First-principles data

Formula  Symmetry  System  Theory  Remark  Result  measured
Cu₈Ag  I4/mmm, no. 139  -  EAM (force field)  -  volume 12.5 Å³/atom  -
KInC2O6  R-3  -  r²SCAN  without LO-TO splitting  highest zone-center phonon 1415 cm-1  -
filled β-cristobalite-type CsTaN2  Fd-3m  -  N12-SX  doubtful  hole mass (harmonic mean over directions) 0.530 m_e  -
PtNbS₂Se₂  P3̄m1, no. 164  -  HSE06+D3(BJ)  -  lowest optical phonon at the zone centre (negative if imaginary) 40.03 cm⁻¹  -
Pt₂CdBaO₆  Amm2, no. 38  -  MACE-MPA-0 (machine-learned potential)  doubtful: the cell is unstable against strain in DFT  bulk modulus 116 GPa  -
Ba3Pd3Zn3Ga2Si  Cm  -  HSE06  -  calculated band gap 0.00 eV  -
PoSe₂  C2/m, no. 12  -  PET-MAD-S 1.6+D3(BJ) (machine-learned potential)  -  formation energy -0.03 eV/atom  -
Ti₃La₄O₁₂  R3̄, no. 148  biaxially strained by +2.4% in the (112̄0) plane  r²SCAN+rVV10+SOC  -  volume 12.6 Å³/atom  unstrained Ti3La4O12 (R-3): volume 12.33 Å³/atom (diffraction)